Calculated properties

| Crystal | Symmetry | System | Functional | Remark | Result | lab value |
|---|---|---|---|---|---|---|
| trigonal Al1 As4 Ga3 | P3m1 | neutral As_Ga center (site 2 of 6), supercell size: 48 atoms, reference: pure elements | HSE | doubtful: it includes the strain energy of another functional's geometry | E_form 2.47 eV | - |
| monoclinic Al6 Co2 Cu3 Ni1 | Cm | - | r²SCAN | doubtful | largest on-site spin moment 0.773 Bohr magnetons | - |
| tetragonal Au1 Ba1 Si1 Zn2 | I4mm | (100) surface plane, 8.8 Å thick film | r²SCAN | - | mean nearest-neighbor separation 2.694 Å; separation of the film's two opposite outermost atomic planes 6.950 Å; shortest interatomic distance d_min 2.419 Å | - |
| rhombohedral Ba2 Bi1 O6 Yb1 | R-3 | neutral V_Ba center, supercell size: 30 atoms, reference: pure elements | GGA-PBEsol | - | E_form 8.52 eV | - |
| CsScS2 | R3m | (11-20) surface, 17.2 Å film | MGGAC | - | E_vac − E_CBM 1.57 eV | - |
| tetragonal Ag4 Cu1 | P4/mmm | - | vdW-DF3-opt1 | doubtful: it includes the strain energy of another functional's geometry | E_f 0.05 eV atom⁻¹ | - |
| tetragonal In2 Rh1 | I4/mcm | - | MACE-MPA-0 (machine-learned potential) | - | K0 72 GPa | - |
| hexagonal Fe3 Ga1 Si2 | P6/mmm | Co_Fe center, x_Co = 16.7% | r²SCAN | - | N(E) within ~0.4 eV of EF 0.524 states/eV per atom; spin polarisation near the Fermi level -47.81 %; net spin magnetization integrated over the cell 7.551 Bohr magnetons; largest on-site spin moment 1.792 Bohr magnetons | - |
| monoclinic Ga1 In4 P1 Sb4 | Cm | (010) surface plane, 6.7 Å thick film | r²SCAN | - | ionization potential (IP) 4.90 eV | - |
| tetragonal Ba5 Ga1 Zn4 | P4/mmm | (110) surface plane, 8.5 Å thick film | HSE | - | WF 2.51 eV | - |
| PtPdCu2 | - | (110) film, about 8 Å thick, with Ag for the outermost Cu | HSE | - | N(E) within ~0.2 eV of EF 0.543 states/eV per atom | - |
| monoclinic Hf1 S6 Zr3 | C2/m | - | r²SCAN | - | N(E) within ~0.2 eV of EF 0.460 states/eV per atom | - |
| K2NiO2 | I4/mmm | - | HISS | - | largest on-site spin moment 1.510 Bohr magnetons | - |
| Zr3Ti4NiSi8 | Pm | neutral Zr vacancy (site 2 of 3), 32-atom cell | optB88-vdW | - | N(E) within ~0.4 eV of EF 0.526 states/eV per atom | - |
| chalcopyrite silver aluminum telluride | - | - | DD-r2SCANH | - | computed maximum bandgap in the neighbourhood of the Fermi energy 2.370 eV; computed highest occupied to lowest unoccupied eigenvalue gap 2.370 eV | band gap = 2.27 eV (300 K, room-temperature measurement quoted from Tell et al.) |
| CuZn8 | I4/mmm | Ga substituting for Zn (next to 2 Cu and 10 Zn), 1 in 24 | r²SCAN | - | N(E) within ~0.4 eV of EF 0.301 states/eV per atom | - |
| beta-molybdenum digermanide | I4/mmm | Er_Mo center, 1 out of 9 | GGA-PBEsol | - | energy of substitution 0.56 eV | - |
| tetragonal Ge2 Ni2 Tb1 | I4/mmm | - | r²SCAN | - | N(E) within ~0.2 eV of EF 0.700 states/eV per atom; spin polarisation near the Fermi level -24.84 %; largest on-site spin moment 5.879 Bohr magnetons | - |
| Ba3Au4 | Immm | (100) surface, 10.9 Å film | GGA-PBEsol | - | surface energy σ 0.70 J/m² | - |
| tetragonal C1 S3 Sc4 | I4/mmm | Cl_S center (site 2 of 2), 1 out of 12 | r2SCAN+SOC | - | N(E) within ~0.4 eV of EF 0.357 states/eV per atom | - |
| tetragonal Au2 Ca2 Zn1 | P4/mbm | - | GGA-PBEsol | - | computed VBM–CBM gap 0.00 eV | - |
| rhombohedral Al2 In3 P1 Sb4 | R3m | As_Sb center (site 2 of 4), 1 out of 16 | r²SCAN | - | unit-cell edge length a 4.423 Å; c lattice constant 54.04 Å; ⟨dNN⟩ (dopant site, 4-fold coordination) 2.654 Å; per-atom volume change ΔV/V0 -1.124 % | - |
| rhombohedral Co1 Rh2 Sc4 Zn1 | R-3m | - | HSE | - | N(E) within ~0.4 eV of EF 0.404 states/eV per atom | - |
| MgY2Au | - | (110) film, about 8 Å thick, with Cu for the outermost Au | GGA-PBEsol | - | mean nearest-neighbor separation 2.993 Å; z_max − z_min of the atomic positions 5.233 Å; substituent–host NN distance in the slab 2.845 Å | - |